Computed values

Q: What does PBE+D3(BJ) give for Cu2 S3 Se1 Sn1 Zn1 [C2] (remark: doubtful: the gap is so narrow that the bands may be crossed or inverted)?
A: The calculated bandgap energy is 0.11 eV.

Task: estimate the rVV10 result for Ge1 Se4 Ti1 [P2/m].
Answer: density of states at the Fermi level 0.348 states/eV per atom, polycrystalline shear modulus in the Voigt-Reuss-Hill approximation 14.49 GPa and polycrystalline Young's modulus (Hill) 38.61 GPa

Task: estimate the PBEsol+D3 result for InGaSe2 [P-3m1].
Answer: ΔE_f -0.51 eV atom⁻¹

Task: estimate the PBE result for B4 Fe1 Pt3 [Cm].
Answer: near-Fermi-level density of states (DOS, window half-width ≈ 0.2 eV) 0.310 states/eV per atom, degree of spin polarisation around E_F 20.85 % and maximum atom-resolved spin moment 0.404 μ_B

Q: What does PBE give for TmAu [Pm-3m] (on the lattice of TmHg) (remark: doubtful: the average over energy may be far from the value at the Fermi level itself, and can even change the other way)?
A: The near-Fermi-level density of states (DOS, window half-width ≈ 0.2 eV) is 4.250 states/eV per atom, the ⟨v_F⟩ is 1.210 10⁵ m/s and the degree of spin polarisation around E_F is -83.17 %.

Q: What does r²SCAN give for orthorhombic calcium chloride [Pnnm]?
A: The hole conductivity effective mass (directional harmonic mean) is 3.144 m0.

Task: estimate the HSE06 result for a sheet of Al2TeSe (on the lattice of Ga2TeSe).
Answer: calculated minimum direct band gap 2.693 eV

Q: What does PBEsol give for ordered CoSi0.25Ge0.75 [R3]?
A: The length of lattice vector a is 6.415 Å, the c-axis lattice parameter is 7.796 Å, the volumetric mass density is 8.638 g/cc, the average distance from each atom to its closest neighbor is 2.331 Å, the shortest Co–neighbor distance in the first coordination shell is 2.305 Å and the longest Co bond length in the first coordination shell is 2.821 Å.

Q: What does AM05 give for Ge3 Ni2 Pd2 Si1 [Pm]?
A: The near-Fermi-level density of states (DOS, window half-width ≈ 0.2 eV) is 0.360 states/eV per atom.

Q: What does PBE+D3 give for A-type lutetium oxide (under biaxial strain of -0.75% in the (0001) plane)?
A: The wavenumber of the lowest-lying optical phonon at the Brillouin zone centre (negative if imaginary) is 99.60 cm⁻¹.

Q: What does PBE give for CsCl-type BeCo?
A: The magnetization M is 0.19 μB per atom.

Q: What does PBE+U give for Ba1 Cr1 F6 Na1 [P-31c]?
A: The maximum atom-resolved spin moment is 2.910 μ_B.

Task: estimate the PBEsol result for TiSiN2O [Cc] (remark: doubtful: it includes the strain energy of another functional's geometry).
Answer: ΔE_f -1.72 eV atom⁻¹

Task: estimate the r²SCAN result for Cr1 La2 Ni1 O6 [R-3].
Answer: magnetization M 0.00 μB per atom

Task: estimate the PET-OMat-S (machine-learned potential) result for Gd2Co2AlAs [P4mm].
Answer: incompressibility 54 GPa

Q: What does PBEsol give for C1 K4 O6 Zr1 [Imm2]?
A: The V/N is 17.5 Å³ per atom.

Task: estimate the rSCAN result for aluminum niobate [P-4m2] (at the lattice parameters of ScNbO4) (remark: doubtful).
Answer: effective mass of electrons 0.72 m0

Q: What does PBEsol give for K1 La1 O6 Ti1 Zr1 [I-4]?
A: The V/N is 12.7 Å³ per atom.

Q: What does vdW-DF give for YSc2InN4 [I-4m2]?
A: The hole conductivity effective mass (directional harmonic mean) is 0.339 m0.

Experiment gives MoP (hexagonal WC-type, P-6m2) a Debye temperature of 573 K (single crystal, calorimetric, specific heat).
Task: estimate the PET-OMAD-S (machine-learned potential) result for molybdenum phosphide [I4_1md] (remark: doubtful: differences from other cells or methods may come from unequal k-meshes, smearings or other settings).
Answer: C44 85.62 GPa, Hill-averaged Poisson ratio 0.320, polycrystalline longitudinal sound velocity 6.760 km s⁻¹, shear sound speed (polycrystalline) 3.475 km s⁻¹ and elastic-constant Debye temperature T_D 479.0 K

Task: estimate the PBEsol result for C5 Si4 Zr1 [I-4].
Answer: volumetric mass density 3.845 g/cc, average distance from each atom to its closest neighbor 1.919 Å, length of lattice vector a 7.080 Å, c-axis lattice parameter 4.543 Å and average of the 4 shortest interatomic distances from the Zr site 2.158 Å

Task: estimate the r2SCAN+rVV10 result for Cd3 S1 Te2 [Cm].
Answer: hole conductivity effective mass (directional harmonic mean) 0.220 m0

Q: What does HSE06@PBE give for Bi2 Mg1 O6 Sn1 [P4/mmm]?
A: The calculated minimum direct band gap is 2.554 eV.

Measurements on AlAs (F-43m) at ambient pressure find an electronic permittivity of 8.16.
Task: estimate the PBEsol result for zinc-blende aluminum arsenide [F-43m] (at a pressure of 3 GPa).
Answer: average ε_∞ 9.359